[DFT (PBEsol)] CsMg4PAs2 (P4/mmm), at 3 GPa: calculated direct band gap = 0.888 eV
[HISS] Cu1 H3 Sr1 (Cmc21), under an applied pressure of 2.5 GPa: calculated direct band gap = 2.519 eV
[hybrid DFT (HSE06)] wurtzite ZnS (P63mc), +2.25% shear strain between [0001] and [11-20]: calculated direct band gap = 3.281 eV [observed: unstrained ZnS (2H, P63mc): band gap 3.91 eV (2 K, gap at Gamma)]
[hybrid DFT (HSE06)] c-boron nitride, +0.75% shear deformation between [110] and [001]: calculated direct band gap = 10.52 eV, strain energy per atom = 0.491 meV per atom, stress in shear = 3.609 GPa [observed: BN (hexagonal (h-BN), P63/mmc): smallest direct gap 6.45 eV (film, doped, 300 K, photocurrent excitation spectroscopy)]
[DFT (LDA)] pyrite-type GeN2, biaxially strained by +1% in the (001) plane: calculated direct band gap = 2.762 eV
[hybrid DFT (HSE06)] SrSiO3 (Pm-3m): calculated direct band gap = 5.454 eV
[DFT (LDA)] tetragonal silicon disulfide, biaxially strained by +0.8% in the (110) plane: calculated direct band gap = 2.534 eV
[r2SCAN+D3(BJ)] β-vanadium(V) oxide, uniaxially strained by -1.2% along [100]: calculated direct band gap = 2.082 eV [observed: unstrained V2O5 (Pmmn): smallest direct gap 2.3 eV (powder, diffuse reflectance)]
[DD-r2SCANH] Na2CdZn3AlGaO8 (P1): calculated direct band gap = 4.591 eV
[DFT (PBEsol)] Be3ZnS3Se (P3m1): calculated direct band gap = 3.362 eV
[hybrid DFT (HSE06)] Bi1 La1 Li2 Te4 (P2/m): calculated direct band gap = 1.985 eV
[hybrid DFT (HSE06)] Lu1 Na1 Po1 Te1 (R-3m): calculated direct band gap = 2.758 eV
[DD-r2SCANH] Bi1 Na1 O6 Sc2 (R3), under an applied pressure of 8 GPa: calculated direct band gap = 4.332 eV
[HSE12+SOC] Ga2 N5 Y3 (R3m): calculated direct band gap = 2.433 eV
[hybrid DFT (HSE06)] Mg2 Pb1 S2 Se2 Sn1 (Cm), uniaxially strained by -1% along [001]: calculated direct band gap = 1.976 eV
[DFT (r2SCAN)] Au3 S3 Ta1 Te1 (R3m): calculated direct band gap = 1.522 eV
[HSEsol] Hf1 Pt1 Se3 Te1 (P3m1), +1.5% biaxial strain parallel to (0001), zero out-of-plane strain: calculated direct band gap = 1.162 eV
[DFT (r2SCAN)] Li2GaRhO4 (P2/m), on the lattice of Li2InRhO4: calculated direct band gap = 1.807 eV
[HSE06+D3(BJ)] Cl1 H1 O1 Th1 (R-3m): calculated direct band gap = 5.501 eV, harmonic mean of the directional hole effective masses = 0.833 m_0, Hill shear modulus = 36.62 GPa, VRH Young's modulus = 90.45 GPa, stiffness matrix element C11 = 200.8 GPa, stiffness matrix element C12 = 50.90 GPa
[PBEsol0] wurtzite cadmium telluride: calculated direct band gap = 1.895 eV [observed: CdTe (P63mc): band gap 1.47 eV (film, UV-Vis absorption)]
[hybrid DFT (HSE06)] Al4AsSb3 (P3m1), -1.5% uniaxial strain along [0001]: calculated direct band gap = 0.895 eV
[PBEsol0] O3 Sc1 Y1 (R-3), at the lattice parameters of ScInO3: calculated direct band gap = 7.176 eV
[GW (G0W0 from r2SCAN)] Ge1 Hf1 O8 Si2 (Cmm2): calculated direct band gap = 5.301 eV
[hybrid DFT (HSE06)] Al2 Ga2 N1 P3 (C2): calculated direct band gap = 1.735 eV, harmonic mean of the directional hole effective masses = 0.356 m_0